{"formula": "tetragonal CaPbHf2O6", "sg": "P4mm, tetragonal", "xc": "DFT (PBEsol)", "V/N [Å³/atom]": 13.8}
{"formula": "cubic Hf3N4", "sg": "I-43d", "xc": "DFT (PBE)", "V/N [Å³/atom]": 10.8, "measured": "volume = 10.75 Å³/atom (diffraction)"}
{"formula": "orthorhombic Sn3S2Se", "sg": "Immm, orthorhombic", "case": "-1% biaxial strain in the (100) plane", "xc": "PET-OMAD-S (machine-learned potential)", "strain energy per atom [meV atom⁻¹]": 1.386, "average in-plane stress (tensile positive) [GPa]": -0.922}
{"formula": "beta-Si3N4", "sg": "P63/m", "case": "+1.2% biaxial strain in the (0001) plane", "xc": "GFN1-xTB (tight binding)", "strain energy per atom [meV atom⁻¹]": 4.149, "average in-plane stress (tensile positive) [GPa]": 4.820}
{"formula": "LuNi4Sn", "sg": "F-43m", "case": "-1% biaxial strain in the (001) plane", "xc": "DFT (PBE)", "DOS within ~0.2 eV of E_F [states/eV per atom]": 0.842}
{"formula": "tetragonal ordered AgIn0.5Ga0.5S2", "sg": "I-4, tetragonal", "case": "-2.4% uniaxial strain along [001]", "xc": "DFT (PBE)", "unit-cell parameter a [Å]": 5.902, "cell length c [Å]": 10.80, "mass density [g cm⁻³]": 4.664, "mean nearest-neighbour (NN) spacing [Å]": 2.402, "smallest first-neighbour distance of gallium [Å]": 2.314, "maximum first-shell bond length around gallium [Å]": 2.314}
{"formula": "orthorhombic LaTaN2O", "sg": "Fmmm, orthorhombic", "xc": "GW (G0W0@PBEsol)", "calculated minimum direct energy gap [eV]": 1.422, "measured": "LaTaN2O (alloy, Imma): band gap = 2.0 eV (optical measurement)"}
{"formula": "monoclinic In3Ga2AlN6", "sg": "Cm, monoclinic", "case": "-0.5% uniaxial strain along [001]", "xc": "GFN1-xTB (tight binding)", "strain energy per atom [meV atom⁻¹]": 0.100, "axial stress under uniaxial loading (tensile positive) [GPa]": -0.418}
{"formula": "orthorhombic GeSi2", "sg": "Imm2, orthorhombic", "case": "-0.8% biaxial strain in the (001) plane", "xc": "DFT (LDA)", "V/N [Å³/atom]": 20.0}
{"formula": "hexagonal ordered Sn0.5Ge0.5", "sg": "P63mc, hexagonal", "xc": "SevenNet-l3i5 (machine-learned potential)", "elastic stiffness coefficient c44 [GPa]": 16.04, "ν (Hill average)": 0.365, "empirical Vickers hardness estimate [GPa]": 2.504, "isotropic aggregate V_P [km/s]": 3.781, "polycrystalline shear wave velocity [km/s]": 1.744, "Debye temperature (elastic) [K]": 190.1}
{"formula": "tetragonal PtGe3Se3Te", "sg": "P4/mmm, tetragonal", "case": "+2% uniaxial strain along [110], other dimensions held", "xc": "PET-OMAD-S (machine-learned potential)", "strain energy per atom [meV atom⁻¹]": 2.947, "axial stress under uniaxial loading (tensile positive) [GPa]": 2.216}
{"formula": "trigonal YAlN2", "sg": "P3m1, trigonal", "xc": "PET-OMAD-S (machine-learned potential)", "ΔH_f [eV per atom]": -1.34}